Volume, by material and method

ZnFe2(AsO4)2(OH)2 (P21/c): calculated: r²SCAN+U 11.06 Å³/atom | experiment: 10.94 Å³/atom (diffraction)
γ-WO3: calculated: HSE06 13.79 Å³/atom; PBEsol 13.71 Å³/atom; r²SCAN0 13.33 Å³/atom; vdW-DF-cx 13.07 Å³/atom; LDA 13 Å³/atom; r²SCAN 13.41 Å³/atom; PET-MAD (a learned potential that was trained on r²SCAN), at its own relaxed structure and not DFT's 13.51 Å³/atom; revPBE 14.64 Å³/atom | experiment: 13.22 Å³/atom (diffraction)
K3NS2O6·H2O (P-1): calculated: r²SCAN 13.91 Å³/atom | experiment: 14.07 Å³/atom (diffraction)
Li13P4N10Br3 (Fm-3m): calculated: HSE06 11.37 Å³/atom; r²SCAN 11.41 Å³/atom | experiment: 11.70 Å³/atom (298 K, diffraction)
C19H14F6N2 (P-1): calculated: HSE06+D3 10.18 Å³/atom; PET-MAD-S 1.6+D3(BJ) (machine-learned potential) 10.15 Å³/atom | experiment: 10.38 Å³/atom (90 K, diffraction)
Ir2P (Fm-3m): calculated: SevenNet-l3i5 (machine-learned potential) 14.6 Å³/atom; AM05 14.02 Å³/atom; PBE 14.55 Å³/atom; SevenNet-0 (machine-learned potential) 14.6 Å³/atom; LDA 13.92 Å³/atom; PBEsol 14.12 Å³/atom; r²SCAN 14.23 Å³/atom; PET-OMAD-S (machine-learned potential) 14.14 Å³/atom | experiment: 14.19 Å³/atom (diffraction)
Rb2Nb2P2S11 (P21/m): calculated: r²SCAN+rVV10 25.32 Å³/atom | experiment: 25.52 Å³/atom (diffraction)
C30H30N6O4 (P-1): calculated: r²SCAN+rVV10 8.84 Å³/atom; rVV10 9.056 Å³/atom | experiment: 9.46 Å³/atom (120 K, diffraction)
La3SbI3 (I4132): calculated: r²SCAN+rVV10 37.83 Å³/atom; r²SCAN 38.9 Å³/atom | experiment: 37.27 Å³/atom (diffraction)
fresnoite-type Cs2V3O8: calculated: r²SCAN 18.59 Å³/atom; r²SCAN+U 18.63 Å³/atom | experiment: 18.47 Å³/atom (294 K, diffraction)
C5H9N2O8Sm (C2221): calculated: r²SCAN+rVV10 10.62 Å³/atom | experiment: 10.86 Å³/atom (293 K, diffraction)
C5H5BClNO2 (P21/c): calculated: r²SCAN+rVV10 10.63 Å³/atom | experiment: 11.15 Å³/atom (120 K, diffraction)
Cs2Ca3(SO4)4 (P21/c): calculated: r²SCAN 16.15 Å³/atom | experiment: 16.04 Å³/atom (299 K, diffraction)
Ce5Sn3 (I4/mcm): calculated: r²SCAN 31.27 Å³/atom; r²SCAN+rVV10 30.65 Å³/atom | experiment: 30.68 Å³/atom (diffraction); 30.59 Å³/atom (diffraction)
Ag2Ti2P2S11 (Pnma): calculated: r²SCAN+rVV10 20.55 Å³/atom | experiment: 20.68 Å³/atom (293 K, diffraction)
C16H16CuN4O8 (P-1): calculated: r²SCAN+rVV10 8.98 Å³/atom | experiment: 9.43 Å³/atom (293 K, diffraction)